* hexagonal intermetallic MgCu2In (P63/mmc), neutral point defect Mg(Cu), supercell size: 32 atoms, reference: pure elements: LDA (remark: doubtful: it includes the strain energy of another functional's geometry) formation enthalpy 0.09 eV
* CsCl2 (C2/m), (010) surface, 11.8 Å film: HSE03 ionization potential 5.94 eV
* tetragonal Ba2CrO3F (P4/nmm), (100) surface plane, 5.9 Å thick film: PBEsol surface energy per unit area 0.90 J/m2
* hexagonal scandium selenide (Sc2Se) (P63/mmc), point defect Ta(Sc), sublattice concentration 1/16: HSE06 (remark: doubtful: the cells may differ in a second way, such as a distortion that only some of them made, so their differences needn't come from the stated change) electronic DOS in a window of about ±0.4 eV centered on the Fermi energy 0.809 states/eV per atom
* orthorhombic SnTeS4 (Pmn21), nanosheet, 3-layer slab: r2SCAN+D3(BJ) conduction band minimum below the vacuum level 5.11 eV
* Nb3TeCl7, nanosheet: PBEsol (remark: doubtful) conduction band minimum below the vacuum level 4.66 eV
* Sc3SeS2 (Immm), (100) surface, 7.4 Å film: LDA work function 3.22 eV
* rhombohedral sodium lanthanum selenide (NaLaSe2) (R-3m), (10-10) surface plane, 12.5 Å thick film: sX-LDA theoretical Eg (direct) 2.194 eV
* trigonal Ge2BiInTe5 (P3m1), neutral point defect V(Te) (site 4 of 5), periodic cell with 36 atoms: r2SCAN+rVV10 average nearest-neighbor outward relaxation at the defect site -0.132 Å, largest host-atom relaxation distance 0.245 Å
* Ga2TeSe (P-1): HSE06+D3(BJ) theoretical largest eigenvalue gap in the neighborhood of the Fermi level 1.117 eV, theoretical highest occupied to lowest unoccupied eigenvalue gap 1.117 eV; vs experimental value: GaTe0.5Se0.5 (alloy, monoclinic, C2/m): band gap 1.8 eV (nanostructure, photoluminescence)
* monoclinic intermetallic ZrAu6Ag (C2/m), neutral point defect V(Au) (next to 1 Ag, 8 Au and 3 Zr), periodic cell with 32 atoms: r2SCAN electronic DOS in a window of about ±0.4 eV centered on the Fermi energy 0.391 states/eV per atom
* tetragonal manganese germanide (MnGe2) (I4/mcm): PBEsol electronic DOS in a window of about ±0.4 eV centered on the Fermi energy 0.674 states/eV per atom, spin polarization P close to the Fermi level 7.44 %, maximum local spin moment 1.525 μ_B
* orthorhombic intermetallic Sr2Pt3Zn4In (C222), point defect Cd(Zn) (site 1 of 3), sublattice concentration 1/12: BEEF-vdW substitution energy E_sub 0.39 eV
* tetragonal ordered Mg0.4Cd0.6Se0.4Te0.6 (I-4m2), (100) surface plane, 6.7 Å thick film: optPBE-vdW (remark: doubtful: it includes the strain energy of another functional's geometry) surface energy per unit area 0.41 J/m2
* tetragonal intermetallic Mg4Co (I4/m), point defect Li(Mg), sublattice concentration 1/20: r2SCAN electronic DOS in a window of about ±0.4 eV centered on the Fermi energy 0.508 states/eV per atom
* trigonal ordered Rb0.5K0.5AgTe (P-3m1), point defect Pb(Ag), sublattice concentration 1/8: r2SCAN a 4.882 Å, c-axis length 10.00 Å, doped-site bond distance d_avg, averaged over the 3 nearest neighbours 3.076 Å, change in average atomic volume 3.856 %